Calculated properties

AlP, sheet by DFT-PBEsol -> mean 2D Young's modulus 56.56 N/m
beta-Sn3N4 (0001) surface (P6_3/m), slab thickness = 8.6 Å by BLYP (remark: doubtful: it includes the strain energy of another functional's geometry) -> surface energy 1.4 J/m^2
AlAs (110) surface, slab thickness = 10.0 Å by PBE+D3 -> electron affinity χ 4.5 eV [experiment: AlAs (zincblende, F-43m): electron affinity 3.5 eV (298 K)]
fluorite-type CoSi2 (111) surface (Fm-3m), slab thickness = 18.6 Å by SevenNet-l3i5 (machine-learned potential) -> surface energy 1.3 J/m^2
Ba2SrSi6 (11-20) surface (P-3m1), slab thickness = 8.0 Å by DFT (LDA) (remark: doubtful: it includes the strain energy of another functional's geometry) -> surface energy 0.7 J/m^2
WMoP3As (Cm), neutral V_P defect (next to 1 P), pure-element reservoirs, 36-atom supercell by DFT-r2SCAN (remark: doubtful: it includes the strain energy of another functional's geometry) -> formation energy 3.1 eV
SnGe2 (P-3m1), Bi substituting for Sn, 1 in 8 by DFT (LDA) (remark: doubtful: it includes the strain energy of another functional's geometry) -> ΔE_sub 0.6 eV
Cd2SeS (P-4m2) by DFT-r2SCAN -> bulk modulus K 56 GPa
WGe2 (Immm), Ti substituting for W, under +0.8% of biaxial strain in the (100) plane, 1 in 9 by DFT-r2SCAN -> density of states within about 0.4 eV of the Fermi energy 0.293 states/eV per atom
stishovite (SiO2) (P4_2/mnm), neutral V_O defect, Si-rich limit, 24-atom supercell by DFT (LDA) -> formation energy 2.4 eV
K4ZnPAs (R3m), (11-20) surface, 8.5 Å film by DFT-PBEsol -> surface energy 0.3 J/m^2
W6Cr7 (10-11) surface (R-3m), slab thickness = 8.2 Å by DFT-r2SCAN (remark: doubtful) -> work function 4.5 eV
WSSe (P-6m2), neutral V_S defect, supercell of 24 atoms by PBE0@PBE -> computed largest spacing between adjacent energy levels near the Fermi level 1.382 eV, computed HOMO-LUMO energy gap ΔEHL 1.382 eV [experiment: WSSe (P3m1): optical gap 1.9 eV (film, 1 layer, 0 K, photoluminescence)]
Cu2ZnSnS4 (I-4) by DFT-PBEsol -> computed largest spacing between adjacent energy levels near the Fermi level 0.423 eV, computed HOMO-LUMO energy gap ΔEHL 0.199 eV
Cr2SbTe (11-20) surface (P-6m2), slab thickness = 4.0 Å by DFT-HSE06 (remark: doubtful: this k-mesh is coarse for a metal) -> work function 4.9 eV
BeSe (P6_3mc), Bi_Se defect, doped at 1 in 18, biaxially strained by -3% in the (0001) plane by DFT-PBEsol (remark: doubtful: the moment doesn't fit the electron count, so bands are partly filled on this k-mesh) -> total spin moment per cell 0.553 μB, maximum local spin moment 0.146 μB
SiGe7 (Cm), neutral Ge_i defect, Si-rich limit, 32-atom supercell by PET-MAD-S 1.6 (machine-learned potential) -> formation energy 3.4 eV
rhombohedral perovskite BiAlO3 (11-20) surface, slab thickness = 10.7 Å by MACE-MPA-0 (machine-learned potential) -> surface energy 0.8 J/m^2
hexagonal close-packed Ni (0001) surface, slab thickness = 12.1 Å by DFT-PBEsol -> work function 5.2 eV [experiment: Ni (Fm-3m): work function 5.04 eV]
Sn3S4Se2 (Cm) by HSE06@PBE -> computed Eg (direct) 1.744 eV
CdZnTe2 (P3m1), neutral Cd_Zn defect, pure-element reservoirs, 36-atom supercell by DFT-r2SCAN (remark: doubtful) -> formation energy -0.1 eV
NbWSe4 (P-6m2), Mo_W defect, 1-in-4 replacement by GFN1-xTB (tight binding) -> density of states within about 0.4 eV of the Fermi energy 0.543 states/eV per atom
Ag3O4 (010) surface (P2_1/c), slab thickness = 9.2 Å by MACE-MPA-0 (machine-learned potential) -> surface energy 0.7 J/m^2
α-Ta by DFT-PBE -> density of states within about 0.4 eV of the Fermi energy 1.293 states/eV per atom